First-principles data

1. YPd2Si2 (space group I4/mmm): r2SCAN plasma frequency 5.59 eV, Fermi velocity v_F (rms) 6.99 ×10⁵ m/s, electrical resistivity times electron MFP 11.2 ×10⁻¹⁶ Ω m², lowest plasma frequency ω_p 4.77 eV, largest principal value of ω_p 6.96 eV, figure of merit ρλ along the optimal transport axis 7.61 ×10⁻¹⁶ Ω m²
2. TlCd3La4 (space group R-3m, no. 166): r2SCAN plasma frequency 3.13 eV, Fermi velocity v_F (rms) 3.45 ×10⁵ m/s, electrical resistivity times electron MFP 20.5 ×10⁻¹⁶ Ω m², lowest plasma frequency ω_p 3.06 eV, largest principal value of ω_p 3.26 eV, figure of merit ρλ along the optimal transport axis 18.7 ×10⁻¹⁶ Ω m²
3. Pd2Rh5Cr (space group I4/mmm, no. 139): r2SCAN plasma frequency 6.16 eV, Fermi velocity v_F (rms) 4.44 ×10⁵ m/s, electrical resistivity times electron MFP 6.22 ×10⁻¹⁶ Ω m², lowest plasma frequency ω_p 5.38 eV, largest principal value of ω_p 6.51 eV, figure of merit ρλ along the optimal transport axis 5.65 ×10⁻¹⁶ Ω m²
4. Rh5Mg (space group Cm, no. 8): r2SCAN plasma frequency 4.10 eV, Fermi velocity v_F (rms) 2.77 ×10⁵ m/s, electrical resistivity times electron MFP 9.24 ×10⁻¹⁶ Ω m², lowest plasma frequency ω_p 2.78 eV, largest principal value of ω_p 5.61 eV, figure of merit ρλ along the optimal transport axis 5.51 ×10⁻¹⁶ Ω m²
5. Sn2AgSbSe4 (space group P2/m, no. 10): r2SCAN+rVV10 plasma frequency 1.91 eV, Fermi velocity v_F (rms) 5.29 ×10⁵ m/s, electrical resistivity times electron MFP 79.2 ×10⁻¹⁶ Ω m², lowest plasma frequency ω_p 1.45 eV, largest principal value of ω_p 2.39 eV, figure of merit ρλ along the optimal transport axis 58.8 ×10⁻¹⁶ Ω m²
6. Ti (titanium) (space group Ibam, no. 72): r2SCAN plasma frequency 2.11 eV, Fermi velocity v_F (rms) 1.69 ×10⁵ m/s, electrical resistivity times electron MFP 20.2 ×10⁻¹⁶ Ω m², lowest plasma frequency ω_p 1.58 eV, largest principal value of ω_p 2.43 eV, figure of merit ρλ along the optimal transport axis 16.5 ×10⁻¹⁶ Ω m²; vs experimental value: Ti (P63/mmc): plasma energy = 2.52 eV (Drude fit by eye to infrared optical constants)
7. NiCaBa3 (space group Pm-3m, no. 221): r2SCAN plasma frequency 2.65 eV, Fermi velocity v_F (rms) 4.45 ×10⁵ m/s, electrical resistivity times electron MFP 31.8 ×10⁻¹⁶ Ω m²
8. La3Cu2Si4 (space group C2/m): r2SCAN plasma frequency 2.72 eV, Fermi velocity v_F (rms) 3.46 ×10⁵ m/s, electrical resistivity times electron MFP 25.7 ×10⁻¹⁶ Ω m², lowest plasma frequency ω_p 1.70 eV, largest principal value of ω_p 3.16 eV, figure of merit ρλ along the optimal transport axis 20.4 ×10⁻¹⁶ Ω m²
9. Ir6NiMn (space group P4/mmm, no. 123): r2SCAN plasma frequency 5.96 eV, Fermi velocity v_F (rms) 4.63 ×10⁵ m/s, electrical resistivity times electron MFP 7.24 ×10⁻¹⁶ Ω m², lowest plasma frequency ω_p 5.79 eV, largest principal value of ω_p 6.04 eV, figure of merit ρλ along the optimal transport axis 7.11 ×10⁻¹⁶ Ω m²
10. CaAu6Al (space group P4/mmm): r2SCAN plasma frequency 5.25 eV, Fermi velocity v_F (rms) 6.97 ×10⁵ m/s, electrical resistivity times electron MFP 14.6 ×10⁻¹⁶ Ω m², lowest plasma frequency ω_p 4.25 eV, largest principal value of ω_p 5.69 eV, figure of merit ρλ along the optimal transport axis 13.6 ×10⁻¹⁶ Ω m²
11. Sn2Al3RuLa3 (space group P-62m, no. 189): r2SCAN plasma frequency 2.39 eV, Fermi velocity v_F (rms) 3.44 ×10⁵ m/s, electrical resistivity times electron MFP 32.2 ×10⁻¹⁶ Ω m², lowest plasma frequency ω_p 2.38 eV, largest principal value of ω_p 2.41 eV, figure of merit ρλ along the optimal transport axis 27.6 ×10⁻¹⁶ Ω m²
12. VTiB2 (space group Amm2, no. 38): r2SCAN plasma frequency 4.50 eV, Fermi velocity v_F (rms) 3.98 ×10⁵ m/s, electrical resistivity times electron MFP 10.2 ×10⁻¹⁶ Ω m², lowest plasma frequency ω_p 3.60 eV, largest principal value of ω_p 5.90 eV, figure of merit ρλ along the optimal transport axis 6.18 ×10⁻¹⁶ Ω m²
13. CuPd3La2P4 (space group P-4m2, no. 115): r2SCAN plasma frequency 3.38 eV, Fermi velocity v_F (rms) 5.43 ×10⁵ m/s, electrical resistivity times electron MFP 24.9 ×10⁻¹⁶ Ω m², lowest plasma frequency ω_p 2.45 eV, largest principal value of ω_p 3.75 eV, figure of merit ρλ along the optimal transport axis 20.3 ×10⁻¹⁶ Ω m²
14. Au3Cs4As (space group Pmm2, no. 25): r2SCAN plasma frequency 0.36 eV, Fermi velocity v_F (rms) 1.51 ×10⁵ m/s, electrical resistivity times electron MFP 672 ×10⁻¹⁶ Ω m², lowest plasma frequency ω_p 0.20 eV, largest principal value of ω_p 0.48 eV, figure of merit ρλ along the optimal transport axis 349 ×10⁻¹⁶ Ω m²
15. CoV3Zr2 (space group R-3m, no. 166): r2SCAN plasma frequency 2.71 eV, Fermi velocity v_F (rms) 2.94 ×10⁵ m/s, electrical resistivity times electron MFP 20.7 ×10⁻¹⁶ Ω m², lowest plasma frequency ω_p 2.58 eV, largest principal value of ω_p 2.94 eV, figure of merit ρλ along the optimal transport axis 16.6 ×10⁻¹⁶ Ω m²
16. FeCrSc (space group C2/m, no. 12): r2SCAN plasma frequency 2.73 eV, Fermi velocity v_F (rms) 2.61 ×10⁵ m/s, electrical resistivity times electron MFP 19.8 ×10⁻¹⁶ Ω m², lowest plasma frequency ω_p 2.56 eV, largest principal value of ω_p 2.81 eV, figure of merit ρλ along the optimal transport axis 18.2 ×10⁻¹⁶ Ω m²